DFT results

Formula; Symmetry; Case; Functional; Remark; Result; observed
In2PAs; R3m; -; DFT (PBEsol); -; volume per atom 27.3 Å3/atom; -
InGaSSe; -; nanosheet; PBE+D3(BJ); -; electron affinity (EA) 4.52 eV; -
Ge2Sb4Se3Te5; R3m; -; r²SCAN+rVV10; -; near-Fermi-level density of states (DOS, window half-width ≈ 0.4 eV) 0.316 states/eV per atom; -
SrFe2ZrO6; R32; -; DFT-LDA; doubtful: it includes the strain energy of another functional's geometry; E_form -2.49 eV atom⁻¹; -
MgAl; R-3m; uniaxially strained by -2% along [1-100]; PET-OMat-S (machine-learned potential); -; volume per atom 19.2 Å3/atom; -
WC-type tantalum nitride; -; -; PW91; -; volume per atom 10.9 Å3/atom; volume = 10.78 Å³/atom (diffraction)
hexagonal GST-147; P-3m1; -; DFT (PBEsol); doubtful: the gap is so narrow that the bands may be crossed or inverted; calculated minimum direct band gap 0.116 eV; -
CuAgCl2; P-4m2; -; GW (G0W0@PBE); -; calculated energy gap 1.31 eV; -
GaSe; P-6m2; -; HSE06@PBE; -; calculated energy gap 1.53 eV; band gap = 2.0 eV (300 K)
MgAl3; Cmmm; -; PBE+D4; -; near-Fermi-level density of states (DOS, window half-width ≈ 0.2 eV) 0.355 states/eV per atom; -
scandium tantalate; I-4m2; +3% [100] uniaxial strain, lateral dimensions fixed; r2SCAN meta-GGA; doubtful; strain energy per atom 13.28 meV/atom; -
MoWS2Se2; P-6m2; -; PBE+D3(BJ); -; volume per atom 18.5 Å3/atom; -
GeSi5N8; Pm; biaxially strained by -1.5% in the (001) plane; DFT (PBE); -; volume per atom 10.8 Å3/atom; -
lanthanum oxide; P6/mmm; biaxially strained by +1% in the (0001) plane; DFT (PBEsol); -; "a-axis lattice constant 6.362 angstrom; unit-cell parameter c 3.238 angstrom; density ρ 4.766 g/cm3; mean nearest-neighbor separation 2.448 angstrom; minimum first-shell coordination distance d_min of O 2.448 angstrom; first-shell O bond distance (max.) 2.448 angstrom"; unstrained La2O3 (P-3m1): density = 6.51 g/cm³ (approximate)
NiAs-type MnSb; P63/mmc; no spin; AM05; doubtful: it includes the strain energy of another functional's geometry; ΔE vs. FM start 138.3 meV per Mn atom; -
Ag3As; Pmm2; +1% biaxial strain in the (001) plane; r2SCAN meta-GGA; -; volume per atom 18.0 Å3/atom; -
baddeleyite-type hafnium oxide; -; biaxially strained by +3% in the (001) plane; r2SCAN meta-GGA; -; electron band mass 1.47 m₀; -
InBNP; P3m1; -; DFT-LDA; -; near-Fermi-level density of states (DOS, window half-width ≈ 0.2 eV) 0.357 states/eV per atom; -
SrAl2ZrO6; P4/mmm; -; DFT (PBE); -; reciprocal of the direction-averaged inverse hole effective mass 0.797 m₀; -
MgCo6Si6; P6/mmm; -; DFT (PBEsol); -; volume per atom 11.6 Å3/atom; -
rhombohedral perovskite lanthanum aluminate; -; -; vdW-DF; -; volume per atom 11.5 Å3/atom; volume = 11.05 Å³/atom (diffraction)
Zr3Si; P42/n; -; DFT (PBEsol); -; E_form -0.62 eV atom⁻¹; formation enthalpy = -52 kcal/mol (single crystal, 298.15 K)
TaZrTi2Si4; Pm; -; DFT (PBEsol); -; near-Fermi-level density of states (DOS, window half-width ≈ 0.2 eV) 0.449 states/eV per atom; -
Hf3Zr2S10; -; sheet; DFT (PBEsol); -; reciprocal of the direction-averaged inverse hole effective mass 0.240 m₀; -